Calculated properties

Calculations on SnPbTe2 [Pmn21] with rev-vdW-DF2 yield a V/N of 33.6 Å^3/atom.
With CHGNet 0.3.0 (machine-learned potential), we obtain for Cs3Rb [Fm-3m] (-2% biaxial strain in the (111) plane) a V/N of 101.8 Å^3/atom.
With DFT-PBEsol, we obtain for Ba2ZnMoO6 [Fm-3m] (-1.5% biaxial strain in the (001) plane) a V/N of 13.0 Å^3/atom.
Calculations on tetragonal CdZnS2 [P-4m2, #115] with DFT-PBE yield a V/N of 23.0 Å^3/atom.
With PET-OMat-S (machine-learned potential), we obtain for rhombohedral Li2GeTeO6 [R3, #146] (-1.5% biaxial strain parallel to (11-20)) a V/N of 9.6 Å^3/atom.
Calculations on tetragonal BaCaHf2O6 [P4/mmm, #123] (under an applied pressure of 10 GPa) with SevenNet-0 (machine-learned potential) yield a V/N of 13.6 Å^3/atom.
With DFT (LDA), we obtain for tetragonal Pd3Bi2AlBr2 [I-4m2, #119] a V/N of 22.0 Å^3/atom.
With DFT (LDA), we obtain for B2 cobalt monoaluminide (+0.5% biaxial strain parallel to (001)) a V/N of 10.9 Å^3/atom.
With DFT-PBEsol, we obtain for rhombohedral Mn2Ni4CdGa [R-3m, #166] a V/N of 12.4 Å^3/atom.
Calculations on orthorhombic Hf2CN [Pmmn, #59] (-1.6% biaxial strain parallel to (100)) with optB88-vdW yield a V/N of 11.8 Å^3/atom.
Calculations on monoclinic GaInO3 [C2/m, #12] with DFT-PBEsol yield a V/N of 12.6 Å^3/atom. Experiment gives GaInO3 (P63/mmc) a volume of 11.42 Å³/atom (diffraction).
With PET-OMAD-S+D3(BJ) (machine-learned potential), we obtain for B6AlSb7 [Cm] (-2.4% uniaxial strain along [100]) a V/N of 18.4 Å^3/atom.
With DFT-PBE, we obtain for hexagonal Pt2Cu3 [P6_3/mmc, #194] a V/N of 16.2 Å^3/atom.
With Stillinger-Weber (force field), we obtain for rhombohedral Zn2SeTe [R3m, #160] a V/N of 25.6 Å^3/atom.
Calculations on LiAlCo4Se8 [F-43m] with DFT (LDA) yield a V/N of 17.8 Å^3/atom.
Calculations on hcp Ag [P63/mmc] with EAM (force field) yield a V/N of 17.1 Å^3/atom. Experiment gives it a volume of 17.81 Å³/atom (diffraction).